{"compound": "Zr4PdAg", "space_group": "P4/mmm", "method": "r2SCAN+D3(BJ)", "formation energy per atom [eV atom⁻¹]": -0.31}
{"compound": "Ta2NbN3", "space_group": "P-62c", "method": "HSE", "density of states N(E) averaged over approximately EF ± 0.4 eV [states/eV per atom]": 0.082, "modulus of rigidity (Hill average) [GPa]": 205.4, "polycrystalline Young's modulus (Hill) [GPa]": 510.0, "highest Γ-point phonon frequency of the simulation cell [1/cm]": 698.9, "enthalpy of mixing ΔH_mix from the P-62m end members TaN and NbN [meV/atom]": 0.032, "Poisson's ratio (Voigt–Reuss–Hill average)": 0.241}
{"compound": "In₄GaP₂Sb₃", "space_group": "R3m", "method": "r²SCAN", "remark": "without LO-TO splitting", "top zone-centre optical mode [1/cm]": 312}
{"compound": "In₄Bi₃N", "space_group": "P-43m", "method": "DFT-LDA", "remark": "doubtful: the cell and its end members may not have kept one structure", "enthalpy of mixing ΔH_mix from the F-43m end members InN and InBi [meV/atom]": 201.6}
{"compound": "PbZnSn₂Sb₄", "space_group": "I-4", "system": "pressurized to 4.5 GPa", "method": "PET-OMat-S (machine-learned potential)", "remark": "without LO-TO splitting", "top zone-centre optical mode [1/cm]": 197}
{"compound": "Y₃TaO₇", "space_group": "Cmcm", "method": "GGA-PBEsol", "cell volume per atom [Å³/atom]": 13.0, "experimental value": "Y3TaO7 (C2221): volume = 13.17 Å³/atom (diffraction)"}
{"compound": "SnPb₂SiO₈", "space_group": "C2/m", "method": "r²SCAN", "density [g/cc]": 8.082, "avg. NN distance rNN [Å]": 1.916, "lattice parameter a [Å]": 9.337, "b-axis length [Å]": 6.306, "length of lattice vector c [Å]": 4.810, "∠(a, c) of the conventional cell [degrees]": 90.44}
{"compound": "Ti₆PdSb", "space_group": "Pm-3", "method": "r²SCAN", "lattice parameter a [Å]": 5.120, "density [g/cc]": 6.375, "avg. NN distance rNN [Å]": 2.568}
{"compound": "Ti3Se", "space_group": "Cmcm", "method": "PBEsol+SOC", "density of states N(E) averaged over approximately EF ± 0.2 eV [states/eV per atom]": 0.814}
{"compound": "Nb₄ZnGeC₂", "space_group": "P-6m2", "system": "using the Nb₄AlGeC₂ cell parameters", "method": "GGA-PBEsol", "electron-phonon resistivity at 300 K [μΩ·cm]": 61.6}
{"compound": "Al₄N₂PAs", "space_group": "I-42m", "method": "SG4", "cell volume per atom [Å³/atom]": 15.0}
{"compound": "CsZn₄BiAs₂", "space_group": "P4/mmm", "system": "uniaxially strained by +1% along [001]", "method": "GGA-PBEsol", "density of states N(E) averaged over approximately EF ± 0.2 eV [states/eV per atom]": 0.169, "energy relative to the unstrained structure [meV/atom]": 0.359, "uniaxial stress σ (positive in tension) [GPa]": 0.371}